With MACE-MPA-0 (machine-learned potential), we obtain for TiTaWAl9 (Fmm2) a formation energy of -0.31 eV atom⁻¹.

With DFT (r2SCAN), we obtain for a two-dimensional (2D) nanosheet of Cd1 Se2 Sn1 (uniaxially strained by +3% along a shortest lattice vector) a reciprocal of the direction-averaged inverse hole effective mass of 0.693 mₑ, a strain energy of 3.901 meV per atom and a uniaxial stress (tension positive) of 0.779 N/m.

Calculations on B2 W0.5Mo0.5 (No. 221) with optB88-vdW yield an average volume per atom of 16.0 A^3/atom.

Calculations on 4H-silver (No. 194) with optB88-vdW yield a density of states within about 0.2 eV of the Fermi energy of 0.279 states/eV per atom and a Fermi velocity averaged over the Fermi surface of 13.55 10⁵ m/s.

Calculations on MgCoPtO4 (Imma) with PBE+U yield a total magnetic moment per atom of 0.00 μB/atom.

Calculations on Cd3STe2 (Cm) with DFT (LDA) (remark: doubtful: the gap is so narrow that the bands may be crossed or inverted) yield a computed Eg^dir of 0.077 eV.

With AM05, we obtain for hexagonal NbP (niobium phosphide) (No. 187) a density of states within about 0.2 eV of the Fermi energy of 0.245 states/eV per atom and a Fermi velocity averaged over the Fermi surface of 3.156 10⁵ m/s.

Calculations on monoclinic ordered Ge1.5Si1.5N4 (No. 9) (external pressure of 5 GPa) with HSE06@PBE yield a computed Eg^dir of 5.341 eV.

With DFT-PBE, we obtain for cubic Cs2SnI6 (cesium tin(IV) iodide) (No. 225) (under biaxial strain of +1% in the (110) plane) an average volume per atom of 49.2 A^3/atom. When unstrained Cs2SnI6 (Fm-3m) is measured, the volume is 43.67 Å³/atom (293 K, diffraction).

Calculations on rhombohedral B1 F2 Na1 O3 Zn2 (No. 167) (external pressure of 5 GPa) with optB88-vdW yield a computed bandgap of 3.11 eV.

Calculations on L10 NiFe (external pressure of 6 GPa) with DFT-PBEsol (remark: without LO-TO splitting) yield a top zone-centre optical mode of 316 cm-1.

Calculations on YScSb4 (Amm2) with DFT-PBE yield a formation energy of -0.59 eV atom⁻¹.

With SevenNet-0 (machine-learned potential), we obtain for cubic Ca1 Ge1 Mg1 (No. 216) (-3% (111) biaxial strain, out-of-plane dimension fixed) a strain energy of 15.36 meV per atom and a direction-averaged in-plane stress σip (positive for tension) of -3.401 GPa.

With PET-OMat-S (machine-learned potential), we obtain for rhombohedral Ag1 Au1 (No. 166) an average volume per atom of 17.8 A^3/atom.

With MACE-MPA-0 (machine-learned potential), we obtain for trigonal Co10 Cu1 Ni1 (No. 156) a bulk modulus of 193 GPa.

With PET-OMat-S (machine-learned potential), we obtain for CrMn3O6 (R3) an average volume per atom of 10.7 A^3/atom.

Calculations on trigonal Pt1 Se6 Sn2 (No. 164) (in the Sn2PtS6 lattice) with optB88-vdW yield a computed bandgap of 0.00 eV.

Calculations on MgSnO2 (P42mc) with SevenNet-l3i5 (machine-learned potential) yield an average volume per atom of 18.7 A^3/atom.

With DFT-PBEsol, we obtain for B11 TiAg (No. 129) (uniaxially strained by +2.25% along [001]) an average volume per atom of 16.7 A^3/atom. Experimentally, unstrained TiAg (P4/mmm) has a volume of 17.17 Å³/atom (diffraction).

Calculations on trigonal ordered In0.5Al0.5N (No. 156) with PET-OMAD-S (machine-learned potential) yield an average volume per atom of 12.9 A^3/atom.

With PBEsol+D3, we obtain for trigonal Mg3 Se1 Te2 (No. 156) a computed bandgap of 1.77 eV.

Calculations on CoIr2Si6 (I4/mmm) with PW91 yield a density of states within about 0.2 eV of the Fermi energy of 0.357 states/eV per atom.

Calculations on orthorhombic O6 Si2 Ti1 (No. 21) (under biaxial strain of -2.4% in the (100) plane) with DFT (LDA) yield a reciprocal of the direction-averaged inverse hole effective mass of 2.027 mₑ, a strain energy of 9.113 meV per atom and a direction-averaged in-plane stress σip (positive for tension) of -3.706 GPa.

With DFT-PBE, we obtain for CdHgSSe (R3m) (-1% uniaxial strain along [0001]) an average volume per atom of 28.2 A^3/atom.